CdTi [P4/nmm, tetragonal], +2% (001) biaxial strain by r2SCAN -> resistivity–mean free path product in the basal plane 14.83 10⁻¹⁶ Ω m², ρ0λ along c 18.59 10⁻¹⁶ Ω m², direction-averaged in-plane stress σip (positive for tension) 2.917 GPa
face-centered cubic Ir, uniaxial strain ∥ [001]: +3.6% by PBE -> DOS within ~0.2 eV of EF 0.996 states/eV per atom, average vF 7.458 10⁵ m/s, free-carrier plasma energy averaged over all directions 10.25 eV, Drude plasma frequency for light polarized in the basal plane 10.16 eV, intraband plasma frequency ωp (E ∥ c) 10.42 eV, directionally averaged resistivity–mean free path product 3.771 10⁻¹⁶ Ω m²; vs measured: Ir (Fm-3m): product of resistivity and mean free path = 3.8 10⁻¹⁶ Ω m² (film, 295 K, by Fuchs' model, Fuchs-Sondheimer fit of resistivity against thickness)
ZnBeSeTe [P3m1, trigonal] by PBEsol -> directionally averaged hole effective mass (harmonic mean) 0.322 m₀, Hill shear modulus 33.82 GPa, Hill-averaged Young's modulus 85.97 GPa, c11 109.8 GPa, c12 41.70 GPa
Rb4I3F [Pm-3m, cubic] by PET-OMAD-S (machine-learned potential) -> Hill shear modulus 6.41 GPa, Hill-averaged Young's modulus 16.35 GPa, Γ-point frequency of the computational cell's topmost phonon branch 97.76 cm^-1, isotropic Poisson ratio (VRH) 0.276, isotropic aggregate VP 2.438 km s⁻¹, polycrystalline transverse sound velocity 1.357 km s⁻¹
ordered Zr0.75Ti0.25N [Pm-3m, cubic] by PET-OMAD-S (machine-learned potential) -> heat of formation -1.92 eV atom⁻¹
TaHfN2 [P-6m2, hexagonal] by r2SCAN -> DOS within ~0.2 eV of EF 0.317 states/eV per atom, average vF 5.003 10⁵ m/s, free-carrier plasma energy averaged over all directions 4.472 eV, Drude plasma frequency for light polarized in the basal plane 3.655 eV, intraband plasma frequency ωp (E ∥ c) 5.769 eV, directionally averaged resistivity–mean free path product 13.46 10⁻¹⁶ Ω m²
HfSiC2 [R3m, rhombohedral] by PBEsol (remark: without LO-TO splitting) -> highest phonon wavenumber at q = 0 (without LO–TO splitting) 780 cm^-1
hexagonal diamond Si [P63/mmc] by HSE06 -> calculated minimum direct band gap 1.810 eV; vs measured: Si (Fd-3m): smallest direct gap = 3.4 eV (300 K)